Ag1 Br7 In2 in R$\bar{3}$m | vdW-DF-cx | volume: 29.4 Å³ per atom
InGa4AlP6 in Pmm2, +3% uniaxial strain along [001] | HSE06 hybrid DFT | volume: 21.4 Å³ per atom
C$_6$H$_{16}$ClIN$_2$Zn in C2/c | SevenNet-l3i5+D3(BJ) (machine-learned potential) | volume: 10.1 Å³ per atom; vs observed: volume = 10.90 Å³/atom (100 K, diffraction)
O8 Si3 Ti1 in P2/m | optB88-vdW | volume: 8.7 Å³ per atom
NbIr2 in Fd-3m | HSE12 | volume: 15.7 Å³ per atom
Cd1 Cs1 Pr1 Se3 in Cmcm | MACE-MPA-0 (machine-learned potential) | volume: 34.6 Å³ per atom; vs observed: volume = 32.43 Å³/atom (153 K, diffraction)
Ba1 Sb2 Zn1 in P4/nmm, +1.6% biaxial strain in the (001) plane | r²SCAN+SOC | volume: 30.9 Å³ per atom
Cd1 Cu2 Ge1 S2 Te2 in Fmm2 | SOGGA | volume: 23.1 Å³ per atom
BiSbSe3 in C2/m | PET-OMAD-S (machine-learned potential) (remark: doubtful: it relaxed to a cell whose proportions differ from the given one's by over 8%) | volume: 27.2 Å³ per atom
Mg2 S1 Te3 Zn2 in R3m | HSE06 hybrid DFT | volume: 28.8 Å³ per atom
Ca6 Cd2 N1 in Fm$\bar{3}$m | PET-OMat-S (machine-learned potential) | volume: 29.0 Å³ per atom
ordered Cd$_{0.75}$Mg$_{0.25}$S in R$\bar{3}$m | SevenNet-l3i5 (machine-learned potential) | volume: 20.2 Å³ per atom
Hf1 O8 Sn3 in C222 | MACE-MPA-0 (machine-learned potential) | volume: 14.1 Å³ per atom
TiNbCo6 in Fm-3m | DFT-LDA | volume: 11.0 Å³ per atom
nickel cobalt sulfide in Fd$\bar{3}$m, -3% biaxial strain in the (001) plane | PET-MAD-S 1.6 (machine-learned potential) | volume: 13.8 Å³ per atom
Ti3Ru in Fm-3m, at 2.5 GPa | PET-OMat-S (machine-learned potential) | volume: 15.4 Å³ per atom